DFT results

With HSE06, we obtain for trimanganese tellurate (R-3) a volume of 12 Å³/atom. As measured, Mn3TeO6 (R-3) has a volume of 12.11 Å³/atom (293 K, diffraction). Calculations on a (107)-oriented surface of Fe4 Ni3 (I4/mmm) with r2SCAN yield a surface energy of 2.3 J/m2. With HSE06, we obtain for wulfenite (lead molybdenum oxide) a calculated band gap of 3.6 eV. With r2SCAN, we obtain for a (111)-oriented surface of Ni1 Sc2 Si3 (Fmmm) an adsorption energy of whole H2 in r2SCAN of -0.20 eV. With r2SCAN+rVV10, we obtain for ordered ZnGe0.5Si0.5As2 (I-4) a density of 5.07 g/cm³, an energy above competing phases of 0 meV/atom and a cohesive energy of 3.30 eV/atom. With PBEsol, we obtain for C2 Ta1 Zr2 (C2/c) a bulk modulus of 193 GPa. Calculations on Sr2ThO4 (Pbam) with r2SCAN yield a density of 6.56 g/cm³, an energy above competing phases of 27 meV/atom and a cohesive energy of 6.44 eV/atom. With r2SCAN+rVV10, we obtain for Ag2 Ca1 Te2 (P-3m1) a net magnetic moment of 0.0 μB/atom. Calculations on Hf1 N3 Ti2 (Immm) with r2SCAN yield a formation energy of -1.9 eV/atom. Calculations on Mg8PdAl15O32 (R-3m) with r2SCAN (remark: the magnetic order is undecided) yield a largest atomic moment of 0.55 μB, a magnetisation of 0.02 T and a lead of parallel spins over the best other order of 0.0 meV per magnetic atom. Calculations on La2ZnIrO6 (P21/c) with r2SCAN yield a bulk modulus of 169 GPa. Calculations on a (10-1)-oriented surface of ordered NiGe0.5Si0.5 (P2_1/m) (ISPIN = 1) with r2SCAN yield a work function of 5.0 eV. With r2SCAN, we obtain for cobalt sulfoantimonide (P2_13) a volume of 17 Å³/atom. As measured, CoSbS (Pmn21) has a volume of 17.15 Å³/atom (diffraction). With r2SCAN, we obtain for Ca3Bi2Te6 (R-3m) a bulk modulus of 25 GPa. Calculations on a (110)-oriented surface of As7 Ga8 N1 (F-43m) with r2SCAN yield an adsorption energy of whole H2 in r2SCAN of -0.05 eV. Calculations on a (110)-oriented surface of Cu2 S2 Se2 Si1 Zn1 (Pc) with r2SCAN yield a surface energy of 0.4 J/m2. With the study of adsorption in HSE06 (starting from r2SCAN's structures), we obtain for the (11-21) surface of TbPdIn (P-62m) (remark: on one of two sides that nearly tie) an adsorption energy of H by HSE06 of -0.60 eV, an adsorption energy of S by HSE06 of -2.429 eV and an adsorption energy of H less that of S by HSE06 of 1.83 eV. With r2SCAN, we obtain for a (110)-oriented surface of Heusler Co2MnGa a surface energy of 2.1 J/m2. With r2SCAN, we obtain for stannite-type CuZn2InSe4 a volume of 24 Å³/atom. Calculations on Cd1 Cu1 Ga1 Se3 (Cm) with the study of doping limits (r2SCAN, against HSE06's band edges) yield a n-type doping limit below the conduction-band bottom of -0.06 eV and a p-type doping limit above the valence-band top of -0.08 eV. Calculations on As1 Ru1 Te1 (P2_1/c) with r2SCAN yield an electronic permittivity by r2SCAN of 17.90. Calculations on Ba3 Co10 O17 (R-3m) with r2SCAN+rVV10 yield a formation energy of -1.7 eV/atom. With r2SCAN+rVV10, we obtain for Cu15 La16 Sb32 V1 (I-42m) a bulk modulus of 73 GPa. Calculations on Cs1 Ge1 Se3 (P-1) with G0W0 with spin-orbit coupling yield a calculated band gap of 3.0 eV.